Computed values

We ran PW91 on Bi5Sb3 in R3m and found that its minimum optical phonon frequency ω_min at the Γ point (imaginary modes negative) is 27.56 cm^-1.

We ran PET-MAD-S 1.6+D3(BJ) (machine-learned potential) on MgCl2 in Cmcm and found that its cell volume per atom is 25.3 A^3/atom. When MgCl2 (P-3m1) is measured, the volume is 22.68 Å³/atom (diffraction).

We ran r2SCAN on 4H-SeZn and found that its calculated density is 5.262 g/cm³, its mean nearest-neighbour distance is 2.453 Å, its cell length a is 4.005 Å, its unit-cell parameter c is 13.12 Å and its average nearest-neighbor distance at the 4-coordinate Se site is 2.455 Å. In the lab, SeZn (F-43m) shows a density of 5.27 g/cm³ (300 K).

When Mo5N8W3 in Cm (-2% biaxial strain parallel to (001)) is calculated with r2SCAN, the average DOS within approximately ±0.4 eV of the Fermi level is 0.377 states/eV per atom, the strain energy is 15.24 meV/atom and the mean in-plane stress σ∥ (positive = tensile) is -11.61 GPa.

When HfO4Ti in P-4m2 is calculated with PBE, the cell volume per atom is 10.7 A^3/atom.

When wurtzite InN (+1.5% biaxial strain parallel to (0001)) is calculated with PBE, the cell volume per atom is 16.4 A^3/atom. As measured, unstrained InN (P63mc) has a volume of 15.39 Å³/atom (diffraction).

When RbLiGe2 in Imm2 is calculated with PBEsol, the calculated direct gap Eg,dir is 0.797 eV.

When B2 CoSi is calculated with PBEsol, the calculated density is 6.861 g/cm³, the mean nearest-neighbour distance is 2.392 Å, the cell length a is 2.762 Å and the smallest separation between any cobalt atom and another atom is 2.392 Å. Experimentally, CoSi (P213) has a density of 6.56 g/cm³ (300 K).

We ran PBEsol on hexagonal Mg2Ni in P6222 (+1.5% biaxial strain in the (10-10) plane) and found that its cell volume per atom is 17.0 A^3/atom. Measurements on unstrained Mg2Ni (P6222) find a volume of 17.25 Å³/atom (diffraction).

We ran PBE on CdSeTeZn in R3m (remark: without LO-TO splitting) and found that its highest-frequency Γ mode without LO–TO splitting is 193 cm^-1.

We ran rev-vdW-DF2 on SSeZn2 in Amm2 and found that its cell volume per atom is 20.0 A^3/atom.

When ScOBiS2 in P4/nmm is calculated with HSE06 (remark: doubtful: the k-points may have missed a band edge, or a crossing of bands), the calculated direct gap Eg,dir is 1.182 eV.

We ran rev-vdW-DF2 on O2SnZn in Pm and found that its orientationally averaged effective hole mass (harmonic average) is 0.886 m₀.

When Ba2GaMnO5 in Ima2 is calculated with PBE+U, the magnetization M is 0.45 μ_B/atom.

We ran GW (G₀W₀@PBE) on rocksalt BrNa in Fm-3m (+0.75% biaxial strain parallel to (111)) and found that its calculated direct gap Eg,dir is 6.426 eV. Experimentally, unstrained BrNa (Fm-3m) has a band gap of 7.7 eV (single crystal).

We ran PBE on Mg4O7Zn3 in R-3m and found that its cell volume per atom is 9.9 A^3/atom.

When CuPt-ordered GaAlAs2 in R3m is calculated with GW (G₀W₀@PBE), the calculated direct gap Eg,dir is 1.724 eV.

When MgO2Zn in P-4m2 (-0.8% biaxial strain parallel to (110)) is calculated with HSE06@PBE, the calculated bandgap is 3.60 eV. Experimentally, Mg0.5Zn0.5O (alloy) has a band gap of 4.5 eV (film).

When In3AlP2As2 in Cm is calculated with PET-OMat-S (machine-learned potential), the ΔHf is -0.30 eV per atom.

We ran r2SCAN+D3(BJ) on BaBi2MgSb2 in Cm and found that its average DOS within approximately ±0.2 eV of the Fermi level is 0.374 states/eV per atom.

When Co3Ni3Cu2 in Pmm2 (+1% biaxial strain in the (100) plane) is calculated with PBEsol, the magnetization M is 0.81 μ_B/atom.

We ran PET-MAD-S 1.6 (machine-learned potential) on AgF6K2W in Fm-3m and found that its cell volume per atom is 17.2 A^3/atom.

We ran PBE on S3Te2Zn5 in I-4m2 and found that its effective mass of electrons is 0.12 m₀.

We ran PBEsol on Cd5Se4Te in I-4m2 and found that its cell volume per atom is 29.4 A^3/atom.